First-principles data

With MACE-MPA-0 (machine-learned potential), we obtain for CoW3 (Fm-3m) an energy of formation of 0.23 eV per atom. With PBEsol, we obtain for In4N3Sb (Pmm2) (in the In4N3As lattice) (remark: doubtful) a density of states within about 0.2 eV of the Fermi level of 0.167 states/eV per atom. With PBE, we obtain for MnNi4 (I4/mmm) a net moment of 1.14 μB per atom. When Ni0.8Mn0.2 (alloy) is measured, the saturation moment per atom is 0.43 μB (96 K, at elevated temperature, not extrapolated to 0 K, magnetization). With PBE+D3(BJ), we obtain for tin monoxide (SnO) (Pmn2_1) a volume of 18.7 Å³ per atom. When SnO (P4/nmm) is measured, the volume is 17.48 Å³/atom (diffraction). With WC, we obtain for Ti3AlN4 (P3m1) a theoretical band gap of 0.00 eV. With r2SCAN, we obtain for RbMnBi (P4/nmm) a volume of 33.8 Å³ per atom. With PBEsol, we obtain for PtPd3Ge2Si2 (Pm) (sheared by +1.12% between the [100] and [010] axes) a density of states within about 0.2 eV of the Fermi level of 0.254 states/eV per atom, an energy relative to the unstrained cell of 0.493 meV/atom and a shear stress of 0.923 GPa. With r2SCAN, we obtain for ordered Sn0.1Ge0.9 (R3m) (remark: doubtful) a density of states within about 0.2 eV of the Fermi level of 0.025 states/eV per atom. Calculations on ordered Sn0.25Ge0.75Se (C2/m) (biaxially strained by +1% in the (001) plane) with PBEsol yield a theoretical band gap of 0.00 eV. With MACE-MPA-0 (machine-learned potential), we obtain for NaLiNb2O6 (R3) (sheared by +2.25% between the [0001] and [1-100] axes) an energy relative to the unstrained cell of 0.576 meV/atom and a shear stress of 0.687 GPa. Calculations on HfZrTi2W8 (P3m1) (biaxially strained by +1.2% in the (0001) plane) with r2SCAN yield a density of states within about 0.4 eV of the Fermi level of 0.505 states/eV per atom, an energy relative to the unstrained cell of 6.101 meV/atom and a mean in-plane stress, positive in tension of 4.494 GPa. Calculations on LuAg2GaO4 (P-1) (P-1 order) with r2SCAN yield a theoretical band gap of 1.51 eV. Calculations on monoclinic BaBiO3 (C2/m) (+2.25% shear strain between [010] and [001]) with PBEsol (remark: doubtful) yield a density of states within about 0.2 eV of the Fermi level of 0.044 states/eV per atom. Calculations on GeSi7C8 (P3m1) with GFN1-xTB (tight binding) yield a volume of 11.4 Å³ per atom. Calculations on a sheet of PbSe (on the lattice of SnSe) with PET-OMat-S (machine-learned potential) (remark: without LO-TO splitting) yield a top optical phonon of 155 cm⁻¹. With r2SCAN, we obtain for BST50 (BaSrTi2O6) (I4mm) (biaxially strained by -2.4% in the (001) plane) a strain normal to the (001) plane of 3.592 %. With r2SCAN+D3(BJ), we obtain for an ultrathin sheet of SnSiSSe3 (both in-plane lattice constants changed by +2.4%) an energy relative to the unstrained cell of 13.36 meV/atom and a mean in-plane stress, positive in tension of 2.327 N/m. With PBE, we obtain for cadmium dolomite (MgCdC2O6) (sheared by +1.8% between the [1-100] and [0001] axes) an energy relative to the unstrained cell of 0.400 meV/atom and a shear stress of 0.665 GPa. Calculations on MnVP2 (P-3m1) with PET-OMat-S (machine-learned potential) yield a lowest optical phonon at the zone centre (negative if imaginary) of 224.6 cm⁻¹. With GFN1-xTB (tight binding), we obtain for Ga2AlAs3 (P3m1) (P3m1 ordering, 17% unlike pairs) a volume of 23.2 Å³ per atom. With PBEsol, we obtain for ordered Mg0.25Zn0.75F2 (Immm) an energy of formation of -2.60 eV per atom. Calculations on Al2Cu (P-3m1) (+4.5% biaxial strain in (11-20), no Poisson relaxation) with EAM (force field) (remark: doubtful: it relaxed to a cell whose proportions differ from the given one's by over 8%) yield a lowest optical phonon at the zone centre (negative if imaginary) of 75.18 cm⁻¹. With PBE+D3(BJ), we obtain for AlVTe4 (P-6m2) a volume of 25.1 Å³ per atom. Calculations on ordered W0.25Mo0.75Ni (P-6m2) with LDA yield a density of states within about 0.2 eV of the Fermi level of 1.009 states/eV per atom. With PBE+D3(BJ), we obtain for WSeTe (P6_3mc) (under uniaxial strain of -1% in the [11-20] direction) a lattice constant a of 3.382 Å, a lattice constant c of 13.26 Å, a density of 9.926 g/cm³, a mean distance to the nearest neighbour of 2.598 Å, a shortest distance from Se to its first shell of neighbours of 2.540 Å and a longest distance from Se to its first shell of neighbours of 2.547 Å. With EAM (force field), we obtain for TiCo2Al (P4/mmm) (remark: doubtful: it relaxed to a cell whose proportions differ from the given one's by over 8%) a volume of 13.9 Å³ per atom. Calculations on chromium nitride (CrN) (I4/mmm) (+1% biaxial strain in (001), no Poisson relaxation) with LDA (remark: doubtful) yield a density of states within about 0.4 eV of the Fermi level of 0.718 states/eV per atom. With PBE, we obtain for YScAlInN4 (Cm) a lattice constant a of 10.66 Å, a lattice constant b of 3.187 Å, a lattice constant c of 5.825 Å, a density of 5.599 g/cm³, a mean distance to the nearest neighbour of 2.143 Å and a β of the conventional cell of 95.97 °. With SevenNet-0 (machine-learned potential), we obtain for IrPdNi2Si4 (Pm) (remark: doubtful: it relaxed to a cell whose proportions differ from the given one's by over 8%) a shear modulus (Hill average) of 43.23 GPa and a Young's modulus (Hill average) of 119.0 GPa. Calculations on ZrTa2Si6 (C222) (-2.4% biaxial strain in (010), no Poisson relaxation) with r2SCAN yield a density of states within about 0.2 eV of the Fermi level of 0.196 states/eV per atom and a mean in-plane stress, positive in tension of -12.98 GPa. With PBEsol, we obtain for AlB2-type HfB2 (P6/mmm) a lowest optical phonon at the zone centre (negative if imaginary) of 450.1 cm⁻¹. With PBE, we obtain for Ba2CaTi3O9 (Amm2) (biaxially strained by +0.75% in the (001) plane) a lattice constant a of 3.968 Å, a lattice constant b of 5.745 Å, a lattice constant c of 17.20 Å, a density of 5.103 g/cm³, a mean distance to the nearest neighbour of 2.042 Å and a shortest distance from O to its first shell of neighbours of 1.833 Å.